Computed values

Formula	Space group	Theory	Remark	Enthalpy of formation [eV/atom]	experiment
HfTi2VN4	No. 156	mBEEF	-	-1.51	-
Pb7S2Se3Te2	R3m	PET-OMAD-S (machine-learned potential)	-	-0.27	-
CuCoZnGa	No. 216	MACE-MPA-0 (machine-learned potential)	-	-0.11	-
CrAu2	No. 69	MS-B86bl	-	-0.10	-
BaBi2O4	No. 166	DFT-LDA	doubtful: it includes the strain energy of another functional's geometry	-1.83	-
In2Al4AsP3Sb2	C2	optB88-vdW	doubtful: it includes the strain energy of another functional's geometry	-0.37	-
HfHgTe2	No. 166	GGA-PBEsol	-	-0.52	-
SrPbO3	No. 148	r2SCAN meta-GGA	-	-1.91	SrPbO3 (Pnma): formation enthalpy = -949.4 kJ/mol (powder, 298.15 K, isoperibol solution calorimetry in 6M HCl)
Cd4LaY	No. 216	PET-MAD-S 1.6 (machine-learned potential)	-	-0.38	-
H3OBr	No. 160	DFT-LDA	doubtful: it relaxed to a cell whose proportions differ from the given one's by over 8%	-1.08	-
Ba3MgAg2	No. 123	DFT-LDA	doubtful: it includes the strain energy of another functional's geometry	-0.11	-
Y4As3N	No. 221	r2SCAN meta-GGA	-	-1.56	-
Y2ScGaN4	Pmmm	HSE06 hybrid DFT	-	-1.33	-
ZrHgS2	R-3m	PET-OMAD-S (machine-learned potential)	-	-1.16	-
PdP2	No. 15	r2SCAN+SOC	doubtful: it includes the strain energy of another functional's geometry	-0.50	-
MgAs2	No. 98	PBEsol+D3(BJ)	doubtful: it includes the strain energy of another functional's geometry	-0.24	-
Nb3W	No. 223	MACE-MPA-0 (machine-learned potential)	-	0.01	-
GdNbO4	No. 141	HSE06 hybrid DFT	-	-3.16	-
Mg2CdHgSSe3	No. 38	MACE-MPA-0 (machine-learned potential)	-	-0.84	-
ScAu2Sb	I4/mmm	DFT-LDA	-	-0.59	-
TiMoN	No. 129	optB88-vdW	-	-1.38	-
CaSn3PbS5	Imm2	HSE06 hybrid DFT	-	-0.78	-
Ti2Au2InGa3	No. 69	HSE06 hybrid DFT	-	-0.35	-
NaAlSi	No. 129	WC	-	-0.11	-
BSe	No. 164	optPBE-vdW	-	-0.16	-
BaRhSbO6	No. 149	DFT-LDA	-	-1.79	-
NbZrW	No. 74	HSE06 hybrid DFT	-	0.35	-
RbAlC2O6	No. 148	GGA-PBEsol	-	-2.01	-
MgCdTe2	Amm2	rev-vdW-DF2	-	-0.58	-
TiZrSe3Te	No. 156	HSE06 hybrid DFT	doubtful: it includes the strain energy of another functional's geometry	-1.25	-
HfTiGeSi3	C2	HSE06 hybrid DFT	-	-0.48	-
ZnInAlS4	No. 82	r2SCAN meta-GGA	-	-1.03	-